Q: What does SevenNet-0 (machine-learned potential) give for Cu₂PdH₂ (I4/mmm, No. 139) (remark: without LO-TO splitting)?
A: The highest zone-center phonon frequency is 1517 cm⁻¹.

Task: estimate the DFT-PBEsol result for NbCoSn (F-43m, No. 216) (+0.75% equibiaxial strain in (001)) (remark: without LO-TO splitting).
Answer: highest zone-center phonon frequency 254 cm⁻¹

Q: What does rigid-ion Morse (force field) give for ordered MgSn₀.₅Si₀.₅O₃ (R3, No. 146) (remark: without LO-TO splitting)?
A: The highest zone-center phonon frequency is 830 cm⁻¹.

Task: estimate the CHGNet 0.3.0 (machine-learned potential) result for ZrMoO₅ (I4mm, No. 107) (remark: without LO-TO splitting).
Answer: highest zone-center phonon frequency 898 cm⁻¹

Q: What does DFT (LDA) give for BN (Fmm2, No. 42) (remark: without LO-TO splitting)?
A: The highest zone-center phonon frequency is 1391 cm⁻¹.
In experiments on BN (hexagonal, AA' stacking, P63/mmc), the highest zone-centre phonon is 1367 cm⁻¹ (infrared spectroscopy).

Task: estimate the DFT-PBE result for AgTlSe₂ (P3m1, No. 156) (remark: without LO-TO splitting).
Answer: highest zone-center phonon frequency 159 cm⁻¹

Q: What does GFN1-xTB (tight binding) give for IrCo₃Si₄ (R3, No. 146) (remark: without LO-TO splitting)?
A: The highest zone-center phonon frequency is 386 cm⁻¹.

Task: estimate the Stillinger-Weber (force field) result for Hg₃Se₂Te (P6₃mc, No. 186) (remark: without LO-TO splitting).
Answer: highest zone-center phonon frequency 210 cm⁻¹

Q: What does r²SCAN+D3(BJ) give for rutile MgF2 (P42/mnm) (-1.2% biaxial strain in the (001) plane) (remark: without LO-TO splitting)?
A: The highest zone-center phonon frequency is 541 cm⁻¹.
In the lab, unstrained MgF2 (rutile, P42/mnm) shows a highest zone-centre phonon of 511.2 cm⁻¹ (single crystal, 300 K, Raman spectroscopy).

Task: estimate the DFT-PBEsol result for marcasite-type OsP₂ ([100] axis strained uniaxially by -1%) (remark: without LO-TO splitting).
Answer: highest zone-center phonon frequency 540 cm⁻¹

Task: estimate the DFT-PBEsol result for rutile-type ZrO₂ (P4₂/mnm, No. 136) (remark: without LO-TO splitting).
Answer: highest zone-center phonon frequency 768 cm⁻¹
In the lab, ZrO2 (monoclinic, P21/c) shows a highest zone-centre phonon of 753 cm⁻¹ (powder, Raman spectroscopy).

Q: What does DFT (LDA) give for wurtzite AlSb (P63mc) (-0.75% biaxial strain in the (10-10) plane) (remark: without LO-TO splitting)?
A: The highest zone-center phonon frequency is 332 cm⁻¹.
In the lab, unstrained AlSb (F-43m) shows a highest zone-centre phonon of 319 cm⁻¹ (infrared reststrahlen reflectivity).